PET-OMat-S (machine-learned potential) predicts that the Mn-Co-Ni compound MnCoNi2 (Pmmm, no. 47) (+1% biaxial strain in the (010) plane) has a V/N of 11.5 A^3/atom.

DFT (PBEsol) gives the Ir-Al compound IrAl3 (R-3m, no. 166) (-2.4% uniaxial strain along [1-100]) a calculated band gap Eg of 0.00 eV.

rigid-ion Morse (force field) gives Al2O3 (aluminum oxide) (R-3, no. 148) (-4.5% biaxial strain in the (0001) plane, other dimensions held) a ΔE vs. the undeformed cell of 84.83 meV per atom and a mean biaxial stress (tension positive) of -38.75 GPa.

rev-vdW-DF2 predicts that SiO2 (Cc, no. 9) (-3.6% uniaxial strain along [010], other dimensions held) (remark: doubtful) has a reciprocal of the direction-averaged inverse hole effective mass of 2.791 m_0.

SevenNet-0 (machine-learned potential) gives the Li-Ag-Cu compound LiAgCu (Imma, no. 74) a V/N of 16.9 A^3/atom.

DFT-LDA gives GaInAsSb (R3m, no. 160) a V/N of 27.6 A^3/atom.

DFT (PBE) gives Bi2O2Se (I4/mmm, no. 139) a unit cell dimension a of 3.927 angstrom, a c-axis lattice parameter of 12.41 angstrom, a density of 9.183 g/cm³ and a ⟨dNN⟩ of 2.538 angstrom. When it is measured, a = 3.88, c = 12.16 Å (tetragonal layered).

DFT (PBEsol) predicts that antiperovskite Ca3SnO (+2.4% shear strain between [001] and [110]) has a ⟨dNN⟩ of 2.578 angstrom, a shortest Sn–neighbor distance in the first coordination shell of 3.346 angstrom and a d_max from Sn to its first coordination shell of 3.403 angstrom.